First-principles data

PBEsol run on PbFe3 in P63/mmc, no. 194 finished: lowest optical phonon at the zone centre (negative if imaginary) = 88.19 cm⁻¹
BLYP run on rock-salt ScP in Fm-3m, no. 225 finished: volume = 20 Å³ per atom [measured: volume = 18.74 Å³/atom (diffraction)]
r2SCAN+D3(BJ)-ATM run on In5N2As3 in I-4m2, no. 119 finished: formation energy = -0.1 eV per atom
r2SCAN run on Cu3K3P2 in R-3m, no. 166, at 2 gigapascals (remark: without LO-TO splitting) finished: highest zone-center phonon frequency = 386 cm⁻¹
PET-MAD-S 1.6+D3(BJ) (machine-learned potential) run on AlInCl6 in C2, no. 5, biaxial ε_∥ = +1%, (001) plane finished: lowest optical phonon at the zone centre (negative if imaginary) = 83.05 cm⁻¹
SevenNet-0 (machine-learned potential) run on A15 PtTi3 finished: formation energy = -0.7 eV per atom
r2SCAN run on Hg2SnPbP4 in I-4 finished: formation energy = 0.1 eV per atom
LDA run on In2MgSeSTe2 in P1, no. 1 (remark: doubtful: it includes the strain energy of another functional's geometry) finished: formation energy = -0.6 eV per atom